First-principles data

MoWSb3 (Cm), at 4 GPa | SOGGA11 | volume: 20.8 Å³ per atom
Y4CNS2 (P2/m), +0.8% biaxial strain parallel to (001) | PET-MAD-S 1.6 (machine-learned potential) | energy relative to the unstrained cell: 1.621 meV/atom | mean in-plane stress, positive in tension: 1.746 GPa
calcium nickel nitride (P4/mmm) | DFT (r2SCAN) | bulk modulus: 109 GPa
SrAu2GeO4 (I222), -3% axial strain along [010] at fixed cross-section | revPBE0 | calculated smallest direct gap: 2.777 eV
Hf2Ga3 (Cmcm), +0.75% strain applied along the [010] axis | PET-OMat-S (machine-learned potential) | volume: 17.9 Å³ per atom [lab value: unstrained Hf2Ga3 (Fdd2): volume = 17.53 Å³/atom (diffraction)]
Zr4VB3N2 (R-3m) | PET-OMat-S (machine-learned potential) | elastic constant C44: 147.9 GPa | Poisson's ratio (Hill average): 0.262 | longitudinal speed of sound in a polycrystal: 7.550 km/s | transverse speed of sound in a polycrystal: 4.289 km/s | elastic Debye temperature: 609.8 K
Sn3P4 (P-43m), lattice fixed to that of Ge3P4 | DFT (r2SCAN) | shear modulus (Hill average): 43.42 GPa | Young's modulus (Hill average): 112.3 GPa | elastic constant C11: 126.7 GPa | elastic constant C12: 72.69 GPa | elastic constant C44: 59.67 GPa
zinc telluride (P63/mmc), at 4 GPa | PET-OMAD-S (machine-learned potential) | volume: 25.6 Å³ per atom [lab value: ZnTe (F-43m) at ambient pressure: volume = 28.22 Å³/atom (diffraction)]
NaCaLuH6 (P-6), -0.8% biaxial strain in the (11-20) plane | DFT (r2SCAN) | energy relative to the unstrained cell: 0.711 meV/atom | mean in-plane stress, positive in tension: -1.033 GPa
ordered NaNbSe0.5S2.5 (Cm) | SevenNet-0 (machine-learned potential) (remark: without LO-TO splitting) | top optical phonon: 322 cm⁻¹
Zr2CoNiSi2 (C2/m) | hybrid DFT (HSE06) | volume: 14.6 Å³ per atom
Ba2SiO2S2 (P21/m) | DFT (r2SCAN) | calculated band gap: 3.65 eV
Hf2Co6B (Fm-3m) | WC | energy of formation: -0.46 eV per atom
GeSi6C (Amm2), +1.5% strain applied along the [001] axis | optB88-vdW | density of states within about 0.2 eV of the Fermi level: 0.072 states/eV per atom
Nb3PtO8 (Cm) | rev-vdW-DF2+U | calculated band gap: 0.00 eV
TiNi5Cu2 (I4/mmm), +1.6% biaxial strain parallel to (001) | DFT-PBEsol (remark: doubtful: the average over energy may be far from the value at the Fermi level itself, and can even change the other way) | density of states within about 0.2 eV of the Fermi level: 0.679 states/eV per atom
Hf3NbC2N2 (R3m) | PET-OMat-S (machine-learned potential) | shear modulus (Hill average): 156.7 GPa | Young's modulus (Hill average): 388.1 GPa | elastic constant C11: 449.4 GPa | elastic constant C12: 135.2 GPa | elastic constant C13: 159.6 GPa | elastic constant C33: 418.6 GPa
Y3Tl (Pm-3m) | TPSS | volume: 28.3 Å³ per atom
Sr3ZnSb2O9 (P-3m1) | DFT (r2SCAN) | energy of formation: -2.38 eV per atom
Fe2Co2Ni3 (Cmmm) | DFT-PBEsol | net moment: 1.48 μB per atom
Hf3Fe4Ga (R-3m) | r2SCAN+rVV10 | calculated band gap: 0.00 eV
hcp Co (P63/mmc) | SevenNet-l3i5 (machine-learned potential) | lowest optical phonon at the zone centre (negative if imaginary): 128.2 cm⁻¹
Ru3As (Pm-3n) | hybrid DFT (HSE06) (remark: doubtful: it includes the strain energy of another functional's geometry) | energy of formation: 0.53 eV per atom
Ba2Bi2O5 (P21/c), +1.5% uniaxial strain along [010] | DFT-PBEsol | mean electron mass: 0.57 electron masses